Simulation summary

[r2SCAN+rVV10] Ta2W2Ir [No. 139]: energy of formation = -0.24 eV/atom
[LDA] MnReIr10 [No. 12] (remark: doubtful: it includes the strain energy of another functional's geometry): energy of formation = -0.08 eV/atom
[r2SCAN+D3(BJ)] SnPtS3Se [No. 8], +3% uniaxial deformation along [001], cell otherwise fixed: lowest optical phonon at the zone centre (negative if imaginary) = 93.64 cm⁻¹
[MS0] Sn6SiO8 [No. 216]: energy of formation = -1.62 eV/atom
[PBEsol] VCrNi8 [No. 83], +1.2% equibiaxial strain in (001): volume = 10.6 Å³/atom
[GFN1-xTB (tight binding)] B4P3N [Imm2], +1% biaxial strain in the (010) plane: volume = 14.3 Å³/atom
[BEEF-vdW] ZnAu2F8 [No. 12] (remark: doubtful): hole mass (harmonic mean over directions) = 4.344 m_e
[HSE06] InGa2AlAsP3 [No. 8] (remark: doubtful: it includes the strain energy of another functional's geometry): energy of mixing from InGa2AlP4 and InGa2AlAs4 in the P-42m structure = 5.610 meV/atom
[PBEsol] matlockite-type BaFI [P4/nmm] (remark: without LO-TO splitting): top optical phonon = 245 cm-1
[rev-vdW-DF2] Au3Cu [No. 123]: volume = 16.1 Å³/atom; vs experimental value: Au3Cu (Pm-3m): volume 15.58 Å³/atom (diffraction)
[HSE06] NbW4Mo [No. 12]: bulk modulus = 300 GPa
[r2SCAN] Rh5Cu [No. 123], pressure: 16 GPa: volume = 12.7 Å³/atom
[GFN1-xTB (tight binding)] wurtzite indium phosphide [No. 186], uniaxial strain ∥ [1-100]: +0.75% (remark: without LO-TO splitting): top optical phonon = 335 cm-1; vs experimental value: unstrained InP (zinc blende, F-43m): highest zone-centre phonon 302 cm⁻¹ (confocal micro-Raman)
[SevenNet-0+D3(BJ) (machine-learned potential)] LuGeTe3 [No. 162]: shear modulus (Hill average) = 11.33 GPa, Young's modulus (Hill average) = 30.19 GPa, elastic constant C11 = 57.84 GPa, elastic constant C12 = 26.93 GPa, elastic constant C13 = 19.14 GPa, elastic constant C33 = 35.62 GPa
[PBEsol] TaHfCN [R3m]: energy of formation = -1.22 eV/atom
[PBEsol] Li6OTe2 [Fm-3m] (remark: without LO-TO splitting): top optical phonon = 576 cm-1